WSiC2 (P63mc) / DFT-PBEsol / lattice constant a 3.083 Å / lattice constant c 11.21 Å / density 8.486 g/cm³ / mean distance to the nearest neighbour 1.932 Å
InGa2AlSb4 (R3m), -1.5% uniaxial strain parallel to [0001] / DFT (r2SCAN) / lattice constant a 4.434 Å / lattice constant c 42.70 Å / density 5.266 g/cm³ / mean distance to the nearest neighbour 2.662 Å / shortest distance from Ga to its first shell of neighbours 2.631 Å / longest distance from Ga to its first shell of neighbours 2.690 Å
Ag3Cu3Sn2 (Pm) / DFT (r2SCAN) / lattice constant a 4.864 Å / lattice constant b 4.540 Å / lattice constant c 5.988 Å / density 9.440 g/cm³ / mean distance to the nearest neighbour 2.736 Å / β of the conventional cell 90.16 °
La3LuO6 (P3m1) / DFT-PBE / lattice constant a 3.856 Å / lattice constant c 12.15 Å / density 7.300 g/cm³ / mean distance to the nearest neighbour 2.354 Å
Ag2CrSnO5 (P1) / PBE+U / lattice constant a 5.696 Å / lattice constant b 6.733 Å / lattice constant c 7.018 Å
Ti2NbN3 (I4/mmm), -1.2% biaxial strain in the (001) plane / DFT-PBEsol / lattice constant a 2.987 Å / lattice constant c 12.84 Å / density 6.684 g/cm³ / mean distance to the nearest neighbour 2.090 Å / shortest distance from Nb to its first shell of neighbours 2.112 Å / longest distance from Nb to its first shell of neighbours 2.177 Å
Hf3ZrS8 (C2/m), +1.6% uniaxial strain along [001] / PBE+D3(BJ) / lattice constant a 13.13 Å / lattice constant b 3.605 Å / lattice constant c 12.71 Å / density 5.585 g/cm³ / mean distance to the nearest neighbour 2.545 Å / shortest distance from S to its first shell of neighbours 2.542 Å
E-phase TiNiSi, +3% uniaxial strain parallel to [010] / DFT-PBE / lattice constant a 6.104 Å / lattice constant b 3.773 Å / lattice constant c 6.972 Å / density 5.570 g/cm³ / mean distance to the nearest neighbour 2.421 Å / shortest distance from Si to its first shell of neighbours 2.331 Å [experiment: TiNiSi (Pnma): a = 6.148, b = 3.67, c = 7.017 Å (diffraction, on the paper's own axes)]
Ag5CuSn2 (Pm), under biaxial strain of +1.6% in the (001) plane / DFT (r2SCAN) / lattice constant a 5.149 Å / lattice constant b 4.802 Å / lattice constant c 5.911 Å / density 9.548 g/cm³ / mean distance to the nearest neighbour 2.887 Å / shortest distance from Ag to its first shell of neighbours 2.851 Å
BiScAl2O6 (I-42m) / DFT-PBEsol / lattice constant a 5.198 Å / lattice constant c 7.453 Å / density 6.662 g/cm³ / mean distance to the nearest neighbour 1.969 Å / shortest distance from Al to its first shell of neighbours 1.863 Å / longest distance from Al to its first shell of neighbours 1.911 Å
BaSnF6 (R-3) / DFT (r2SCAN) / lattice constant a 7.386 Å / lattice constant c 7.381 Å / density 5.286 g/cm³ / mean distance to the nearest neighbour 2.083 Å / longest distance from Ba to its first shell of neighbours 2.911 Å [experiment: a = 7.428, c = 7.418 Å (single crystal, single-crystal X-ray diffraction)]
Sn3S2Se (C2/m), -1% uniaxial strain along [001] / rev-vdW-DF2 / lattice constant a 11.64 Å / lattice constant b 4.161 Å / lattice constant c 12.37 Å / density 5.535 g/cm³ / mean distance to the nearest neighbour 2.654 Å / shortest distance from Se to its first shell of neighbours 2.744 Å
Mn2SnO4 (Imma) / PBE+U / lattice constant a 6.306 Å / lattice constant b 6.410 Å / lattice constant c 9.082 Å
AsCl3 (P212121), -1% uniaxial strain parallel to [001] / r²SCAN+D3(BJ) / lattice constant a 4.166 Å / lattice constant b 9.418 Å / lattice constant c 11.21 Å / density 2.738 g/cm³ / mean distance to the nearest neighbour 2.191 Å / shortest distance from Cl to its first shell of neighbours 2.188 Å [experiment: AsCl3 (P212121): a = 4.296 Å (221 K, X-ray diffraction, on the paper's own axes)]
TaMoS4 (P-6m2) / PBE+D3(BJ) / lattice constant a 3.227 Å / lattice constant c 12.00 Å / density 6.213 g/cm³ / mean distance to the nearest neighbour 2.433 Å
Ge2SbGaTe5 (P3m1) / rVV10 / lattice constant a 4.255 Å / lattice constant c 34.87 Å / density 5.921 g/cm³ / mean distance to the nearest neighbour 2.935 Å
FeAs4 (C2/c) / DFT-PBEsol / lattice constant a 5.468 Å / lattice constant b 11.05 Å / lattice constant c 11.84 Å / density 6.609 g/cm³ / mean distance to the nearest neighbour 2.321 Å / β of the conventional cell 91.94 °
YZn5 (P6/mmm) / DFT-PBE / lattice constant a 5.312 Å / lattice constant c 4.196 Å / density 6.734 g/cm³ / mean distance to the nearest neighbour 2.677 Å [experiment: a = 5.185, c = 4.382 Å (diffraction)]
CrN (I4/mmm), under biaxial strain of -3% in the (001) plane / DFT-PBEsol / lattice constant a 2.798 Å / lattice constant c 4.101 Å / density 6.830 g/cm³ / mean distance to the nearest neighbour 1.978 Å / shortest distance from Cr to its first shell of neighbours 1.978 Å / longest distance from Cr to its first shell of neighbours 2.051 Å [experiment: unstrained CrN (B1, Fm-3m): density 6.1 g/cm³ (X-ray density)]
InCu3O2 (R-3m), at 10 GPa / DFT-PBEsol / lattice constant a 5.415 Å / lattice constant c 9.624 Å / density 6.878 g/cm³ / mean distance to the nearest neighbour 1.897 Å / shortest distance from O to its first shell of neighbours 1.821 Å / longest distance from O to its first shell of neighbours 1.821 Å
Sc2GeHfO7 (Cm) / DFT (r2SCAN) (remark: doubtful) / lattice constant a 6.602 Å
In2GaAs3 (Imm2) / DFT (LDA) / lattice constant a 4.163 Å / lattice constant b 12.50 Å / lattice constant c 5.902 Å / density 5.668 g/cm³ / mean distance to the nearest neighbour 2.493 Å
SrPbTi2O6 (Fm-3m) / DFT-PBE / lattice constant a 7.912 Å / density 6.524 g/cm³ / mean distance to the nearest neighbour 2.142 Å
Cd2FeV2O8 (Cmce) / PBE+U / lattice constant a 6.491 Å / lattice constant b 12.45 Å / lattice constant c 8.656 Å